mBEEF predicts that Sr2PdAgN [P4/mmm] has a formation energy of -0.49 eV/atom.
SevenNet-0 (machine-learned potential) gives trigonal CsKPF6 [P3m1] a formation energy of -2.63 eV/atom.
MACE-MPA-0 (machine-learned potential) predicts that orthorhombic K2ScRuO6 [Amm2] has a formation energy of -1.81 eV/atom.
TPSS gives monoclinic Rh3PtGa2 [P2/m] (remark: doubtful: it includes the strain energy of another functional's geometry) a formation energy of -0.51 eV/atom.
PET-OMat-S (machine-learned potential) gives rhombohedral ZrPdSi2 [R-3m] a formation energy of -0.61 eV/atom.
vdW-DF2 gives triclinic RbGaF3 [P-1] a formation energy of -2.79 eV/atom.
r2SCAN gives tetragonal ordered PbS0.5Se0.5 [I-42d] a formation energy of -0.44 eV/atom.
PBEsol predicts that rhombohedral BaMoF6 [R-3m] has a formation energy of -3.01 eV/atom.
RPA@r2SCAN gives Mg2NF [I41/amd] a formation energy of -2.01 eV/atom.
rVV10 predicts that chalcostibite copper antimony disulfide has a formation energy of -0.36 eV/atom. As measured, CuSbS2 (Pnma) has a formation enthalpy of -126.9 kJ/mol, or -0.3288 eV/atom (powder, 298 K, EMF with a Cu+ solid electrolyte).
revTPSS gives trigonal HfZrSnSe6 [P312] (remark: doubtful: it includes the strain energy of another functional's geometry) a formation energy of -1.01 eV/atom.
r2SCAN+D3(BJ) gives trigonal BiSb3Te4I4 [P3m1] a formation energy of -0.42 eV/atom.
PBEsol gives trigonal CoIn2SnBi [P3m1] a formation energy of 0.14 eV/atom.
r2SCAN gives CoTiO3 [R-3] a formation energy of -2.48 eV/atom. As measured, CoTiO3 (R-3) has a formation enthalpy of -1207.5 kJ/mol (trigonal, 298 K).
WC predicts that monoclinic In3Al3As4Sb2 [Cm] (remark: doubtful: it includes the strain energy of another functional's geometry) has a formation energy of -0.21 eV/atom.
SevenNet-l3i5 (machine-learned potential) gives orthorhombic RbCa2TaO5 [Immm] a formation energy of -2.78 eV/atom.
SOGGA gives trigonal Ba2Ag [P-3m1] a formation energy of -0.04 eV/atom.
LDA predicts that BeCd3Se4 [I-42m] (remark: doubtful: it includes the strain energy of another functional's geometry) has a formation energy of -0.57 eV/atom.
LDA predicts that GaAlTe2 [P-6m2] has a formation energy of -0.31 eV/atom.
r2SCAN-L predicts that tetragonal TiZrCu [I4mm] has a formation energy of -0.10 eV/atom.
r2SCAN gives monoclinic Sr2GeSe4 [P21/m] a formation energy of -1.50 eV/atom.
HSE06 predicts that rhombohedral In2Ga3N3Bi2 [R3m] has a formation energy of -0.03 eV/atom.
r2SCAN predicts that orthorhombic V2CSi [Pmn21] has a formation energy of -0.38 eV/atom.
r2SCAN predicts that orthorhombic SrLaPt2Ge6 [Amm2] has a formation energy of -0.73 eV/atom.